Task: estimate the r²SCAN result for Hf₂Ba₃O₇ in No. 139 ((100)-plane biaxial strain: +0.75%).
Answer: volume 16.0 Å³/atom

Q: What does AM05 give for Mo₂Sn₂CGe₃ in No. 25 (remark: doubtful: it includes the strain energy of another functional's geometry)?
A: The energy of formation is 0.67 eV/atom.

Task: estimate the LDA result for In₂As₂STe₅ in No. 160.
Answer: lowest optical phonon at the zone centre (negative if imaginary) 22.00 cm⁻¹

Q: What does r²SCAN+SOC give for Y₄Ge₂N in No. 139?
A: The density of states within about 0.2 eV of the Fermi level is 0.697 states/eV per atom.

Q: What does PET-OMat-S+D3(BJ) (machine-learned potential) give for GeSbSe3 in R-3 (-0.5% uniaxial strain along [1-100])?
A: The volume is 25.9 Å³/atom.

Q: What does PBEsol give for ZnPdYGe₂ in No. 119?
A: The lowest optical phonon at the zone centre (negative if imaginary) is 55.52 cm⁻¹, the resistivity from phonons at 300 K (in the basal plane) is 16.98 μΩ cm, the resistivity from phonons at 300 K (along c) is 22.36 μΩ cm, the electron-phonon coupling constant λ is 0.267 and the electrons' mean free path at 300 K is 12.52 nm.

Task: estimate the rVV10 result for CrCuCoS₄ in No. 16.
Answer: energy of mixing from Cu2CrS4 and Co2CrS4 in the P-42m structure 6.681 meV/atom and Poisson's ratio (Hill average) 0.299

Task: estimate the r²SCAN result for FeAgSe₂ in No. 122 (constrained to the AgFeS₂ lattice).
Answer: largest spin moment on one atom 3.277 μB

Task: estimate the r²SCAN result for W3CrSi2C6 in P3m1.
Answer: density 8.591 g/cm³, mean distance to the nearest neighbour 1.956 Å, lattice constant a 3.123 Å, lattice constant c 16.74 Å and mean distance from the Cr site to its 4 nearest neighbours 1.962 Å

Task: estimate the HISS result for WNiCu2 in P4mm.
Answer: lowest optical phonon at the zone centre (negative if imaginary) 117.2 cm⁻¹

Task: estimate the r²SCAN0 result for ZnCd₅SSe₅ in No. 146.
Answer: calculated band gap 2.77 eV

Task: estimate the LDA result for Ga4PAsSb2 in Amm2.
Answer: shear modulus (Hill average) 38.49 GPa, Young's modulus (Hill average) 96.50 GPa, Poisson's ratio (Hill average) 0.254, Vickers hardness (empirical estimate) 5.811 GPa, longitudinal speed of sound in a polycrystal 4.656 km/s and transverse speed of sound in a polycrystal 2.674 km/s

Experimentally, unstrained SrTiO3 (Pm-3m) has a volume of 11.85 Å³/atom (diffraction).
Task: estimate the PBEsol result for SrTiO₃ (strontium titanate) in No. 148 ((101̄0)-plane biaxial strain: -1.5%).
Answer: volume 12.8 Å³/atom

Q: What does PBEsol give for Be3HgS3Se in P3m1 (remark: doubtful)?
A: The mean electronic relative permittivity is 6.638 and the long-wavelength refractive index (mean over directions) is 2.576.

Task: estimate the HSE06 result for ZrSc₄Cd in No. 123.
Answer: density of states within about 0.4 eV of the Fermi level 1.037 states/eV per atom

Q: What does PET-OMat-S (machine-learned potential) give for GaTi₂LaC in No. 123?
A: The volume is 19.0 Å³/atom.

Task: estimate the rMS-RPBEl result for Cr₂LaSi₂C in No. 123.
Answer: volume 14.4 Å³/atom

Task: estimate the rVV10 result for VNbN₂ in No. 156.
Answer: volume 12.2 Å³/atom

Q: What does r²SCAN+rVV10 give for In₂AuIrMg₄ in No. 187?
A: The volume is 19.8 Å³/atom.

Q: What does HSE06+D3 give for AuAgN₄Te₂ in No. 2?
A: The lowest optical phonon at the zone centre (negative if imaginary) is 31.92 cm⁻¹.

Q: What does PBEsol give for HgSbAs in No. 156?
A: The calculated band gap is 0.00 eV.

When unstrained Y2O3 (Ia-3) is measured, the band gap is 5.6 eV (approximate).
Task: estimate the revTPSS result for A-type Y2O3 in P-3m1 (+0.75% uniaxial strain along [1-100]).
Answer: calculated smallest direct gap 4.476 eV

Q: What does HSE06 give for ZrHfPb₂O₆ in No. 1 (external pressure of 3 GPa)?
A: The volume is 14.1 Å³/atom.

Q: What does r²SCAN+rVV10+SOC give for Ta₅V₃ in No. 123?
A: The density of states within about 0.2 eV of the Fermi level is 1.520 states/eV per atom.